Au4CuGaAs in P4/mmm
functional: HISS+SOC
remark: doubtful: it relaxed to a cell whose proportions differ from the given one's by over 8%
calculated electronic band gap: 0.00 eV

tantalum cobalt arsenide (TaCo2As2) in P-3m1, fixed TaCo2P2 cell
functional: optB86b-vdW
calculated electronic band gap: 0.00 eV

AlSiTe3 in C2/m
functional: HSE06 hybrid DFT
calculated electronic band gap: 1.71 eV

Hf3NbCN2 in I4mm
functional: HSE06 hybrid DFT
calculated electronic band gap: 0.00 eV

ScVO4 (scandium vanadate) in I41/amd, fixed DyVO4 cell
functional: r2SCAN meta-GGA
calculated electronic band gap: 2.89 eV
expt.: unstrained ScVO4 (I41/amd): optical gap 3.49 eV (77 K, lowest band of the luminescence excitation spectrum)

Sr2OIBr in Ima2, -1.5% equibiaxial strain in (100)
functional: HSE06 hybrid DFT
calculated electronic band gap: 4.80 eV

fluorite-type cobalt disilicide, +1% equibiaxial strain in (001)
functional: LAK
calculated electronic band gap: 0.00 eV

Al2PSb in Pmc21, (001) biaxial strain, ε_∥ = +1%, ε_⊥ = 0
functional: HSE06 hybrid DFT
calculated electronic band gap: 1.44 eV

rubidium gold copper selenide (Rb2AuCuSe2) in C2/m, -1% strain applied along the [001] axis
functional: HSE06 hybrid DFT
calculated electronic band gap: 2.30 eV

MnMoAl intermetallic in P4/nmm
functional: HSE12
calculated electronic band gap: 0.00 eV

MgCO3 (magnesium carbonate) in P321, +1% strain applied along the [0001] axis
functional: B1WC
calculated electronic band gap: 6.57 eV

Na2Al2Se3S in P1
functional: HSE06 hybrid DFT
calculated electronic band gap: 3.79 eV

wurtzite magnesium telluride in P63mc, strained +1.5% in shear between [11-20] and [0001]
functional: rSCAN
calculated electronic band gap: 3.07 eV
expt.: unstrained MgTe (β, wurtzite, P63mc): band gap 3.49 eV (direct)

KLiBe2Bi2 intermetallic in P-3m1
functional: DFT-LDA
calculated electronic band gap: 0.40 eV

TaZn5 intermetallic in P-62m, fixed TaAu5 cell
functional: DFT (PBEsol)
calculated electronic band gap: 0.00 eV

Ca2PdZn3 intermetallic in R-3m
functional: HSE06 hybrid DFT
calculated electronic band gap: 0.00 eV